compound	symmetry	system	theory	mean atomic volume [Å³/atom]	observed
GeS2	P3121	+0.75% biaxial strain in the (0001) plane	PBEsol	22.9	unstrained GeS2 (I-42d): volume = 22.88 Å³/atom (diffraction)
Ba2Al2O5	C2/m	-	r2SCAN	14.1	-